Calculated properties

Formula  Symmetry  System  Functional  Result  measured
MgZnO2  Pmmn  -  HSEsol  theoretical smallest direct gap 3.958 eV  MgZnO2 (alloy, P63mc): band gap 4.5 eV (film)
Pb3SnO4  Pm  +2% biaxial strain in the (001) plane, other dimensions held  HSE06@PBE  theoretical smallest direct gap 2.490 eV  -
beta-Y2Si2O7  C2/m  +1.6% uniaxial strain along [001], other dimensions held  mBJ  theoretical smallest direct gap 6.758 eV  -
orthorhombic PbS  No. 63  -  rVV10  theoretical smallest direct gap 1.039 eV  PbS (rocksalt, Fm-3m): smallest direct gap 0.41 eV (300 K)
Cd4S3Se  Pm  -  DFT-PBEsol  theoretical smallest direct gap 0.785 eV  -
rutile MnF2  P42/mnm  -  HSE03  theoretical smallest direct gap 4.628 eV; largest spin moment on one atom 4.631 μB  band gap 9.0 eV (rutile), ordered moment 5.04 μB (rutile, single crystal, for Mn, high-energy nonresonant magnetic x-ray diffraction)
cubic C  No. 227  -  HSE06@PBE  theoretical smallest direct gap 6.898 eV  smallest direct gap 7.12 eV (diamond, onset of direct absorption, natural diamond, optical absorption)
trigonal GaAl<sub>3</sub>N<sub>4</sub>  No. 156  uniaxially strained by +1.6% along [0001]  PBE0  theoretical smallest direct gap 5.429 eV  Al0.75Ga0.25N (alloy, wurtzite, P63mc): band gap 5.25 eV (film, 300 K, deep-UV photoluminescence)
trigonal Sc<sub>2</sub>Ge<sub>2</sub>S<sub>5</sub>  No. 164  -  GW (G0W0@PBE)  theoretical smallest direct gap 1.257 eV  -
tetragonal Ba<sub>2</sub>ZrTiO<sub>6</sub>  No. 99  -  DFT-HSE06  theoretical smallest direct gap 4.025 eV  -
PbSrSn2O6  I-42m  -  HSE06@PBE  theoretical smallest direct gap 3.141 eV  -
hexagonal K<sub>3</sub>P  No. 194  -  DFT-r2SCAN  theoretical smallest direct gap 0.633 eV  -